DFT results

Task: estimate the PET-MAD-S 1.6 (machine-learned potential) result for TiMo₃ in P4/mmm.
Answer: E_f -0.12 eV per atom

Q: What does GGA-PBEsol give for CsAu₃S₂ in P3̄m1?
A: The E_f is -0.46 eV per atom.

Task: estimate the SevenNet-l3i5 (machine-learned potential) result for Na₂HgO₂ in I4/mmm.
Answer: E_f -1.07 eV per atom

When V3Si (Pm-3n) is measured, the formation enthalpy is -36 kcal/mol (298 K).
Q: What does MACE-MPA-0 (machine-learned potential) give for A15 trivanadium silicide?
A: The E_f is -0.46 eV per atom.

Q: What does revPBE give for TiIr₃ in I4/mmm (remark: doubtful: it includes the strain energy of another functional's geometry)?
A: The E_f is -0.56 eV per atom.

Q: What does RPBE give for TiMoGe in R3m?
A: The E_f is 0.07 eV per atom.

In the lab, LiZnN (F-43m) shows a formation enthalpy of -137 kJ/mol, or -0.475 eV/atom (powder, high-temperature oxide melt drop solution calorimetry).
Q: What does LDA give for lithium zinc nitride (LiZnN) in F4̄3m?
A: The E_f is -0.53 eV per atom.

Q: What does r²SCAN give for Si₃NbN₄ in Pm3̄m?
A: The E_f is 0.24 eV per atom.

Task: estimate the GGA-PBE result for ZrVN in P4/nmm.
Answer: E_f -1.22 eV per atom

Q: What does r²SCAN give for TiMoVC₂ in R3m?
A: The E_f is -0.60 eV per atom.

Task: estimate the PET-OMat-S (machine-learned potential) result for AgCuIn₂ in P3̄m1.
Answer: E_f 0.03 eV per atom

Q: What does r²SCAN give for Nb₂W₂C₃ in I4/mmm?
A: The E_f is -0.23 eV per atom.

Q: What does PBE+rVV10L give for D022 NbAl3 in I4/mmm?
A: The E_f is -0.43 eV per atom.

Task: estimate the r2SCAN+SOC result for LaPd2Ga2 in I4/mmm (remark: doubtful: it includes the strain energy of another functional's geometry).
Answer: E_f -0.84 eV per atom

Task: estimate the r²SCAN result for Nb₂AlC MAX phase in P6₃/mmc.
Answer: E_f -0.63 eV per atom

Task: estimate the r²SCAN result for A15 V₃Co.
Answer: E_f -0.17 eV per atom